Computed values

MACE-MPA-0 (machine-learned potential) run on BiGaIn6 [P4/mmm], under biaxial strain of -3% in the (100) plane finished: strain energy E_s = 0.810 meV atom⁻¹, mean in-plane stress σ_∥ (positive = tensile) = -0.235 GPa
r2SCAN run on GaSc2YN4 [Cm] finished: electron effective mass m* = 0.35 m_0
PBE0 run on Sn5GeN8 [R-3m] finished: calculated minimum direct band gap = 2.151 eV
PBEsol run on Pt2RhFe5 [P3m1] finished: density = 12.40 g cm⁻³, average nearest-neighbour interatomic distance = 2.569 angstrom, length of lattice vector a = 2.646 angstrom, lattice parameter c = 17.05 angstrom, ⟨d⟩ from the Fe site to its 12 NNs = 2.607 angstrom
HSE06 run on SnFeNbLi [F-43m], under biaxial strain of +1% in the (001) plane finished: calculated energy band gap = 1.2 eV
r2SCAN run on VSe [P63/mmc], +2.4% equibiaxial strain in (10-10), other strain components zero (remark: not the ground state) finished: average nearest-neighbour interatomic distance = 2.711 angstrom, shortest Se–neighbor distance in the first coordination shell = 2.711 angstrom, largest Se–ligand distance in the first coordination shell = 2.730 angstrom
LDA run on NaNCO [Cm], fixed AgNCO cell finished: electron effective mass m* = 0.67 m_0
PBEsol run on FeSi-type MnSi finished: density of electronic states g(E) within roughly 0.2 eV on either side of the Fermi level = 0.681 states/eV per atom, spin polarization near the Fermi level = -36.33 %, Voigt–Reuss–Hill shear modulus = 152.1 GPa, Young's modulus (Voigt–Reuss–Hill average) = 370.9 GPa, C11 = 415.7 GPa, C12 = 122.4 GPa [lab value: C11 = 321 GPa (B20 cubic, 6.5 K), C12 = 85 GPa (B20 cubic, 6.5 K)]
PBEsol run on Ga5RuU [P4/mmm] (remark: not the ground state) finished: density = 9.325 g cm⁻³, average nearest-neighbour interatomic distance = 2.639 angstrom, length of lattice vector a = 4.286 angstrom, lattice parameter c = 6.668 angstrom, ⟨d⟩ from the Ru site to its 8 NNs = 2.520 angstrom [lab value: c = 6.8 Å (HoGa5Co type)]
HSE06 run on MgSiO3 post-perovskite [Cmcm], -1.2% [100] uniaxial strain (remark: doubtful) finished: harmonic average of the effective mass of holes over crystal directions = 1.154 m_0
PBEsol run on Cu4CdHgSn2Te8 [Amm2], at 2 GPa finished: volume per atom = 28 Å^3/atom
HSE06 run on Cd3HgS4 [Pm-3m] finished: volume per atom = 20 Å^3/atom
MACE-MPA-0 (machine-learned potential) run on Al5P2Sb3 [Imm2] finished: incompressibility = 66 GPa
PBEsol run on CoMn2Si [F-43m] finished: volume per atom = 11 Å^3/atom
PBEsol run on TiRe3S4Te4 [R3m] finished: density of electronic states g(E) within roughly 0.4 eV on either side of the Fermi level = 0.494 states/eV per atom
r2SCAN run on In4C3 [R-3m], +3% uniaxial strain along [11-20] finished: volume per atom = 17 Å^3/atom
PET-OMat-S (machine-learned potential) run on epsilon-SnAg3, under biaxial strain of +1% in the (100) plane finished: volume per atom = 20 Å^3/atom [lab value: unstrained SnAg3 (Pmmn): volume = 18.49 Å³/atom (diffraction)]
LDA run on SbGaO3 [P4mm] finished: electron effective mass m* = 0.35 m_0
PBEsol run on VGaO4 [I41/a] finished: C33 = 18.39 GPa, C44 = 29.14 GPa, ν_H = 0.270, aggregate compressional wave velocity V_P = 4.410 km s⁻¹, transverse sound velocity v_t of the polycrystalline aggregate = 2.474 km s⁻¹, elastic-constant Debye temperature T_D = 357.7 K
DSH run on C6H4S4 [P-1], at a pressure of 4.5 GPa finished: calculated minimum direct band gap = 2.832 eV
PBEsol run on Nb2AuCuAg4Te8 [I-4m2], at a pressure of 1.5 GPa finished: volume per atom = 28 Å^3/atom
PBEsol run on Co6AlGa [P4/mmm], -0.75% biaxial strain in the (110) plane finished: density of electronic states g(E) within roughly 0.2 eV on either side of the Fermi level = 1.438 states/eV per atom, spin polarization near the Fermi level = -72.21 %, largest single-site spin moment (m_max) = 1.555 Bohr magnetons, strain energy E_s = 1.080 meV atom⁻¹, mean in-plane stress σ_∥ (positive = tensile) = -2.123 GPa
PBEsol run on Ti3ZrB2 [P-1], under biaxial strain of -1.5% in the (100) plane finished: calculated energy band gap = 0.0 eV
SCAN run on CoIn2 [Fm-3m] (remark: doubtful: it includes the strain energy of another functional's geometry) finished: formation energy per atom = 0.1 eV per atom
mTASK run on UAs [P63/mmc], from an initial WZ structure finished: density of electronic states g(E) within roughly 0.2 eV on either side of the Fermi level = 0.347 states/eV per atom, mean magnitude of the group velocity on the Fermi surface = 2.229 10⁵ m/s, spin polarization near the Fermi level = 98.70 %, largest single-site spin moment (m_max) = 2.709 Bohr magnetons [lab value: UAs (phase not stated): ordered moment = 1.89 μB (for U, 78 K, neutron diffraction)]
r2SCAN-L run on Sn2HgLu [P4/nmm] finished: density of electronic states g(E) within roughly 0.2 eV on either side of the Fermi level = 0.457 states/eV per atom
GFN1-xTB (tight binding) run on PbSn4Si3 [Amm2] finished: volume per atom = 30 Å^3/atom
PBEsol+U run on orthorhombic perovskite TiMgO3 [Pnma] finished: calculated energy band gap = 3.1 eV [lab value: TiMgO3 (geikielite, R-3): band gap = 3.7 eV]
WC run on Nb3TaC4 [P21/m], at a pressure of 3 GPa finished: density of electronic states g(E) within roughly 0.4 eV on either side of the Fermi level = 0.357 states/eV per atom
mTASK run on CO2 [Pnma] (remark: doubtful) finished: electron effective mass m* = 4.96 m_0
vdW-DF-cx run on SnCd4O5 [I4] (remark: doubtful: it includes the strain energy of another functional's geometry) finished: formation energy per atom = -1.2 eV per atom
SCAN+rVV10 run on Ni5GaP [P4/mmm], +1.6% biaxial strain in the (100) plane finished: calculated energy band gap = 0.0 eV